Simulation summary

Q: What does rev-vdW-DF2 give for a sheet of GaTe?
A: The VBM depth below vacuum is 5.40 eV.

Q: What does PBE give for MnFeCo6 (P4/mmm)?
A: The volume is 11.1 Å³ per atom.

Q: What does PBEsol give for a sheet of HfZrS4 (+2.4% uniaxial strain along a shortest lattice vector, other dimensions held)?
A: The reciprocal of the direction-averaged inverse hole effective mass is 0.240 m_0, the strain energy is 5.124 meV per atom and the uniaxial stress (tension positive) is 1.839 N/m.

Task: estimate the PBE result for CoSO4 (Cmcm) (-1.2% biaxial strain in the (100) plane).
Answer: volume 11.4 Å³ per atom
In experiments on unstrained CoSO4 (Pnma), the volume is 11.45 Å³/atom (diffraction).

Q: What does PET-OMAD-S (machine-learned potential) give for NbWMo2Se8 (Imm2) (remark: doubtful: it includes the strain energy of another functional's geometry)?
A: The heat of formation is -0.73 eV atom⁻¹.

Q: What does Tersoff (force field) give for Si (Ia-3)?
A: The S-wave velocity of the polycrystalline material is 4.051 km s⁻¹ and the Debye temperature ΘD from the average sound velocity is 511.5 K.
As measured, it has a Debye temperature of 517 K (polycrystal, calorimetric, low-temperature heat capacity). As measured, Si (Fd-3m) has a transverse speed of sound of 5.84 km/s (approximate, anisotropic).

Q: What does SCAN give for Sn2Si3 (Cm) (-2% biaxial strain in the (001) plane) (remark: doubtful)?
A: The D(E) averaged from about 0.2 eV below to about 0.2 eV above EF is 0.072 states/eV per atom.

Q: What does PBE0 give for BaSrZrTiO6 (Pmmm)?
A: The calculated minimum direct energy gap is 4.604 eV.

Q: What does vdW-DF-cx give for Sn3SiO8 (R-3) (+2% uniaxial strain along [11-20])?
A: The strain energy is 3.775 meV per atom and the uniaxial stress (+ tensile, − compressive) is 5.658 GPa.

Task: estimate the PBEsol result for cubic CrN (remark: not the ground state).
Answer: D(E) averaged from about 0.2 eV below to about 0.2 eV above EF 1.198 states/eV per atom, mean carrier speed at the Fermi energy 2.441 10⁵ m/s, spin polarization near the Fermi level 58.99 % and highest spin moment of any atom 1.931 μ_B
Measurements on CrN (Fm-3m) find an ordered moment of 2.4 μB (for Cr, in the orthorhombic phase below the Néel point, by neutron diffraction).

Q: What does PBE give for ScAlO3 (C2/m) (remark: doubtful)?
A: The average electron effective mass is 1.44 m_0.

Q: What does SevenNet-l3i5 (machine-learned potential) give for LiCuMn4S8 (F-43m)?
A: The G_Hill is 23.55 GPa, the Young's modulus E in the Hill approximation is 64.20 GPa, the C11 is 101.9 GPa, the C12 is 66.06 GPa and the C44 is 28.26 GPa.

Task: estimate the SevenNet-l3i5 (machine-learned potential) result for La2RuAlO6 (P4/mmm).
Answer: frequency of the lowest Γ-point optical mode (negative values denote imaginary frequencies) -179.4 1/cm

Task: estimate the PBE result for Co3Bi2Te2 (C2/m).
Answer: average nearest-neighbor distance at the 3-coordinate Te site 2.494 Å

Q: What does LDA give for SnGe2SeTe2 (P3m1) (-0.75% biaxial strain in the (0001) plane)?
A: The calculated minimum direct energy gap is 0.349 eV.

Task: estimate the PET-OMAD-S (machine-learned potential) result for TiNbAl4 (Amm2).
Answer: volume 16.0 Å³ per atom

Task: estimate the PBE result for CdHgTe2 (P3m1).
Answer: frequency of the lowest Γ-point optical mode (negative values denote imaginary frequencies) 16.42 1/cm

Task: estimate the LDA result for K4PI (R-3m).
Answer: frequency of the lowest Γ-point optical mode (negative values denote imaginary frequencies) 47.76 1/cm

Q: What does HSE06@PBE give for moschelite (HgI) (I4/mmm) (+1.5% uniaxial strain along [100], other dimensions held)?
A: The calculated band gap is 2.26 eV.
When HgI (I4/mmm) is measured, the band gap is 2.37 eV (at 300 K, by optical absorption, on a single crystal).

Task: estimate the SCAN result for Co2Pd (I4/mcm) (remark: doubtful: it includes the strain energy of another functional's geometry).
Answer: heat of formation 0.41 eV atom⁻¹

Q: What does PBE+D3(BJ) give for Al2SeS (P-6m2) (-1.2% biaxial strain in the (0001) plane) (remark: without LO-TO splitting)?
A: The highest optical phonon frequency at Γ is 492 1/cm.

Q: What does PBE give for Rb4Co7Ge2 (R-3m)?
A: The lattice constant a is 6.180 Å and the c-axis lattice parameter is 29.29 Å.

Q: What does SevenNet-0 (machine-learned potential) give for Ga3PAs2 (P3m1) (-0.75% biaxial strain in the (0001) plane) (remark: without LO-TO splitting)?
A: The highest optical phonon frequency at Γ is 342 1/cm.

Task: estimate the PBE result for Zr2Nb2WRe (C2/m).
Answer: heat of formation -0.18 eV atom⁻¹